Simulation summary

Calculations on rhombohedral RuBe₃AlB [R3m, No. 160] with hybrid DFT (HSE06) yield a computed band gap of 1.05 eV. Calculations on Bi2NOF11 [P1] with r2SCAN+rVV10 yield a computed band gap of 3.10 eV. With DFT (r2SCAN), we obtain for ScTi13N16 [P4/mmm] a computed band gap of 0.00 eV. Calculations on orthorhombic NaSiB₆ [Cmcm, No. 63] with r2SCAN+rVV10 yield a computed band gap of 2.32 eV. Calculations on tetragonal Pb₅SeS₄ [I4/m, No. 87] with DFT (r2SCAN) yield a computed band gap of 0.68 eV. With hybrid DFT (HSE06), we obtain for tetragonal PdPtS₂ [P4₂/m, No. 84] a computed band gap of 0.86 eV. Calculations on monoclinic Ba₃AlN₃ [C2/m, No. 12] with hybrid DFT (HSE06) yield a computed band gap of 1.72 eV. Calculations on tetragonal AgGaSi₂As₄ [I-4, No. 82] with hybrid DFT (HSE06) yield a computed band gap of 0.89 eV. With hybrid DFT (HSE06), we obtain for tetragonal ZnGe₃Si₄As₂ [I-4m2, No. 119] a computed band gap of 0.70 eV. With hybrid DFT (HSE06), we obtain for Cs3SrBiZrTe3 [P-1] a computed band gap of 1.84 eV. Calculations on rhombohedral InGa₃O₆ [R3, No. 146] (start: r²SCAN) with GW (G0W0 from r2SCAN) yield a computed band gap of 4.37 eV. Measurements on (In0.25Ga0.75)2O3 (alloy) find a band gap of 4.55 eV (PLD film). Calculations on orthorhombic CaGe [Cmcm, No. 63] with DFT-PBEsol yield a computed band gap of 0.00 eV. Calculations on tetragonal Be₃SiAs₂Se₂ [P-4m2, No. 115] with hybrid DFT (HSE06) yield a computed band gap of 2.11 eV. With DFT-PBEsol, we obtain for rhombohedral CoAuO₂ [R-3m, No. 166] a computed band gap of 0.00 eV. With DFT-PBEsol, we obtain for tetragonal TiSiAs [P4/nmm, No. 129] a computed band gap of 0.00 eV. With hybrid DFT (HSE06), we obtain for orthorhombic Ca₅In₂Sb₂P₄ [Pbam, No. 55] a computed band gap of 0.43 eV. Calculations on monoclinic Cs₂Te₂S [P2₁, No. 4] with DD-RSH-CAM with spin-orbit coupling yield a computed band gap of 1.96 eV. With DD-r2SCANH, we obtain for tetragonal BeCN₂ [I-42d, No. 122] a computed band gap of 7.04 eV. Calculations on Ag2CuTaS4 [P-42m] with hybrid DFT (HSE06) yield a computed band gap of 2.80 eV. Calculations on tetragonal CeZr₇O₁₆ [I-4m2, No. 119] with DFT (r2SCAN) yield a computed band gap of 2.47 eV. With DFT (r2SCAN), we obtain for orthorhombic FeCoGe₄ [Cmmm, No. 65] a computed band gap of 0.00 eV. With hybrid DFT (HSE06), we obtain for monoclinic Lu₂Zr₄O₁₁ [Cm, No. 8] a computed band gap of 5.56 eV. Calculations on rhombohedral InGe₂SbTe₆ [R3, No. 146] with hybrid DFT (HSE06) yield a computed band gap of 0.98 eV. Calculations on pyrochlore yttrium dititanate with HSEsol yield a computed band gap of 4.57 eV. Calculations on Cu3GeO4 [C2/m] with hybrid DFT (HSE06) yield a computed band gap of 2.17 eV. With hybrid DFT (HSE06), we obtain for B5PS [P63mc] a computed band gap of 2.45 eV. Calculations on cubic Ba₄In₁₀Sn₁₃ [I-43m, No. 217] with DFT (r2SCAN) yield a computed band gap of 0.00 eV. With DFT-PBEsol, we obtain for rhombohedral CoNi₂CuSi₄ [R-3m, No. 166] a computed band gap of 0.00 eV. With hybrid DFT (HSE06), we obtain for orthorhombic ZnBeS₂ [Pmm2, No. 25] a computed band gap of 3.92 eV. Calculations on triclinic LiNbWO₆ [P1, No. 1] with r2SCANh yield a computed band gap of 4.95 eV. Calculations on LiGaO2 [Pmc21] with hybrid DFT (HSE06) yield a computed band gap of 4.94 eV. In the lab, LiGaO2 (Pna21) shows a band gap of 5.6 eV (powder, optical band gap). Calculations on half-Heusler MgCuSb [F-43m, No. 216] with DFT-PBEsol yield a computed band gap of 0.00 eV.